Within r2SCAN, SrLa$_{2}$C$_{6}$ (space group R-3m) is found to have an atomic volume of 17 A^3/atom.

Within r2SCAN+U, LiNiO$_{2}$ (space group I4$_{1}$/amd) is found to have an atomic volume of 8 A^3/atom.

MnBe$_{3}$ (space group Pm-3m) was studied in PBEsol, where its atomic volume equals 8 A^3/atom.

Within r2SCAN+rVV10, SbClF$_{6}$ (space group C2/m) is found to have an atomic volume of 15 A^3/atom.

MgCo$_{2}$O$_{4}$ (space group Fd-3m) was studied in r2SCAN, where its atomic volume equals 9 A^3/atom.

ThSi2-type BaGe$_{2}$ (space group I4$_{1}$/amd) was studied in r2SCAN, where its atomic volume equals 28 A^3/atom. Experimentally, BaGe2 (I41/amd) has a volume of 27.76 Å³/atom (diffraction).

Within r2SCAN, Y$_{2}$Zn$_{15}$Al$_{2}$ (space group R-3m) is found to have an atomic volume of 16 A^3/atom.

dimorphite (As$_{4}$S$_{3}$) (space group Pnma) was studied in r2SCAN+rVV10, where its atomic volume equals 26 A^3/atom. In the lab, it shows a volume of 26.28 Å³/atom (diffraction).

Mg$_{3}$Zr$_{9}$C$_{2}$N$_{10}$ (space group P-3m1) was studied in PBEsol, where its atomic volume equals 12 A^3/atom.

Within r2SCAN, HfTiO$_{4}$ (space group Pca2$_{1}$) is found to have an atomic volume of 11 A^3/atom.

Within r2SCAN, CaNiGa$_{3}$ (space group Pm-3m) is found to have an atomic volume of 19 A^3/atom.

Within r2SCAN+rVV10, WSeS (space group P-6m2) is found to have an atomic volume of 20 A^3/atom.